Within optB86b-vdW, copper magnesium tin telluride (Cu₂MgSnTe₄) [#121] is found to have a formation enthalpy of -0.27 eV per atom.
Within r2SCAN meta-GGA, A15 V₃Ge (remark: the magnetic order is undecided) is found to have a magnetization M of 0.12 μB per atom.
Within r2SCAN meta-GGA, gallium tin oxide (Ga₄SnO₇) [#31] is found to have a bulk elastic modulus of 43 GPa.
Within r2SCAN meta-GGA, the (0001) surface of intermetallic MgTi₄Co₅ [#166] is found to have an E_vac − E_F of 3.76 eV.
Zn₂HgSeS₂ [#36] was studied in r²SCAN+rVV10, where its density equals 5.93 g/cm^3, its decomposition energy (negative if stable) equals 47 meV atom⁻¹ and its cohesive energy equals 2.83 eV per atom.
Within r2SCAN meta-GGA, Ba₂MgB₂O₆ [#166] is found to have a shear modulus of 27 GPa and a modulus of elasticity in tension of 74 GPa.
Ca3In2As4 [Pnnm] was studied in r²SCAN+rVV10, where its bulk elastic modulus equals 51 GPa.
Within r2SCAN meta-GGA, the (130) surface of intermetallic La₂AgAuCd [#65] is found to have a specific surface energy of 0.89 J/m^2.
Ge₃As₂Te₆ [#166] was studied in r²SCAN+rVV10, where its magnetization M equals 0.00 μB per atom.
copper scandium selenide (CuScSe₂) [#12] was studied in r²SCAN+rVV10, where its formation enthalpy equals -1.29 eV per atom.
Mn2ZnGa [I4/mmm] was studied in r2SCAN meta-GGA, where its density equals 7.17 g/cm^3, its decomposition energy (negative if stable) equals 16 meV atom⁻¹, its cohesive energy equals 2.86 eV per atom and its Fermi-level density of states equals 0.50 per eV per atom.
Within r2SCAN meta-GGA, GaTi3N2 [P63/mmc] is found to have a bulk elastic modulus of 196 GPa.
iron titanium sulfide (FeTi₃S₆) [#163] was studied in r2SCAN meta-GGA, where its formation enthalpy equals -1.34 eV per atom.
rubidium lithium cadmium oxide (RbLiCdO₂) [#12] was studied in AFQMC on cohesion (against r²SCAN), where its auxiliary-field quantum Monte Carlo correction to the cohesive energy equals 0.01 eV per atom.
When CaTe (Fm-3m) is measured, the optical gap is 4.1 eV. rock-salt CaTe [#225] was studied in HSE06 hybrid DFT, where its calculated bandgap energy equals 2.29 eV.
Within HSE06 hybrid DFT, mercury manganese sulfide (Hg₃MnS₄) [#160] is found to have a largest site-resolved magnetic moment of 4.34 Bohr magnetons, a magnetization of 0.00 T and a min(E_non-FM) − E_FM of -44 meV per magnetic atom.
Within DD-RSH-CAM with spin-orbit coupling, ZnBa₂TeO₆ [#225] is found to have a calculated excess of the smallest direct bandgap over the fundamental bandgap at the DD-RSH-CAM level of 0.00 eV.
lithium technetium oxide (LiTcO₄) [#82] was studied in r²SCAN+rVV10, where its bulk elastic modulus equals 2 GPa.
Within r2SCAN meta-GGA, intermetallic YZnAl [#194] is found to have a formation enthalpy of -0.52 eV per atom.
Within r2SCAN meta-GGA, lithium calcium ruthenium oxide (LiCa₃RuO₆) [#167] is found to have a magnetization M of 0.00 μB per atom.
Within r2SCAN meta-GGA, the (111) surface of Mn2CoB2 [Cmmm] is found to have a specific surface energy of 2.53 J/m^2.
intermetallic MnCu₄In [#186] was studied in r2SCAN meta-GGA, where its volume per atom equals 13.7 Å^3/atom.
Within r2SCAN meta-GGA, cubic Laves phase Ni₂Sc is found to have a calculated bandgap energy of 0.00 eV.
Within HSE06 hybrid DFT, Pb₂Cd₂Sb₃P [#5] is found to have a calculated bandgap energy of 0.00 eV.